Computed values

compound, space group, case, functional, remark, result, experimental value
rutile CuF2, P42/mnm, (001) in-plane biaxial strain of -1.2%, GGA-PBEsol, -, magnetization M 0.3 μB per atom, -
Ta2O5, I4/mmm, pressure: 2 GPa, r²SCAN, -, cell volume per atom 19 Å3/atom, Ta2O5 (Pmmm) at ambient pressure: volume 12.73 Å³/atom (diffraction)
TaW3C2, P63/mmc, "-2.25% biaxial strain in the (10-10) plane, other dimensions held", PET-OMat-S (machine-learned potential), -, E(ε) − E(0) 26.18 meV per atom; average in-plane stress (tensile positive) -15.38 GPa, -
monoclinic LaMn7O12, -, -, PBE+U, -, cell volume per atom 11 Å3/atom, -
Al2PAs, P3m1, -1% strain applied along the [0001] axis, GGA-PBEsol, -, frequency of the lowest Γ-point optical mode (negative values denote imaginary frequencies) 80.28 cm⁻¹; mean clamped-ion dielectric constant 8.943, -
CaY2CrO6, R-3, -3% biaxial strain in the (0001) plane, r²SCAN, -, magnetization M 0.2 μB per atom, -
Re2MoO9, P4/mmm, +4.5% biaxial strain in the (110) plane, LDA, -, density of electronic states g(E) within roughly 0.4 eV on either side of the Fermi level 0.186 states/eV per atom; average in-plane stress (tensile positive) 17.10 GPa, -
rocksalt LaTe, Fm-3m, -, LDA, -, cell volume per atom 32 Å3/atom, volume 32.91 Å³/atom (diffraction)
FeAg, R-3m, (10-10) in-plane biaxial strain of +0.8%, EAM (force field), -, cell volume per atom 15 Å3/atom, -
TiSSe, -, sheet, GGA-PBEsol, -, density of electronic states g(E) within roughly 0.2 eV on either side of the Fermi level 0.269 states/eV per atom; in-plane ⟨Y2D⟩ 65.23 N/m, -
Sn2HfRuO6, C2/m, -, SevenNet-0 (machine-learned potential), -, cell volume per atom 13 Å3/atom, -
Hg5Se4Te, I-4m2, +1.5% strain applied along the [100] axis, Stillinger-Weber (force field), -, "E(ε) − E(0) 0.953 meV per atom; σ (uniaxial, tension positive) 0.705 GPa", -
Ga6P5As, C222, -, PET-OMat-S (machine-learned potential), -, frequency of the lowest Γ-point optical mode (negative values denote imaginary frequencies) 85.76 cm⁻¹, -
Mg2Cd3S4Te, I-4m2, -, PET-OMat-S (machine-learned potential), -, frequency of the lowest Γ-point optical mode (negative values denote imaginary frequencies) 29.84 cm⁻¹, -
ScSbTe2Se, -, sheet, HSE06, doubtful, EA 4.4 eV, -
Co5Ag6Cu, P3m1, -1.2% biaxial strain in the (10-10) plane, GGA-PBE, -, density of electronic states g(E) within roughly 0.4 eV on either side of the Fermi level 0.768 states/eV per atom; electron spin polarization in an energy window around EF -61.15 %; highest spin moment of any atom 1.838 Bohr magnetons; E(ε) − E(0) 2.838 meV per atom; average in-plane stress (tensile positive) -2.603 GPa, -